DFT results

Formula	Space group	Functional	Result	experiment
Hg3GaBr4	P-1	r²SCAN+rVV10	ρ 6.91 g/cm³; ΔE vs. competing phases 7 meV per atom; cohesion energy 1.99 eV per atom	-
SnRh2Y	#225	r2SCAN	shear modulus G 48.5 GPa; elastic modulus (E) 131 GPa	-
Ag3PO4	#8	r2SCAN	average volume per atom 14.0 Å³ per atom	Ag3PO4 (P-43n): volume = 13.68 Å³/atom (diffraction)
LaCs2IO6	#225	PBE	ρ 6.14 g/cm³; ΔE vs. competing phases 4 meV per atom; cohesion energy 4.13 eV per atom	-